Computed values

| formula | symmetry | theory | remark | result | measured |
|---|---|---|---|---|---|
| rock-salt GeSe | Fm3̄m | DFT (PBEsol) | - | incompressibility 67 GPa | GeSe (Pnma): bulk modulus = 37.9 GPa |
| SnPbSSe | Pmm2 | DFT (PBE) | doubtful | polycrystalline shear modulus in the Voigt-Reuss-Hill approximation 16.94 GPa; VRH-averaged elastic modulus E 44.58 GPa; Hill-averaged Poisson ratio 0.316; aggregate compressional wave velocity VP 3.131 km s⁻¹; vt (polycrystal) 1.624 km s⁻¹; Debye characteristic temperature from elastic data 177.7 K | - |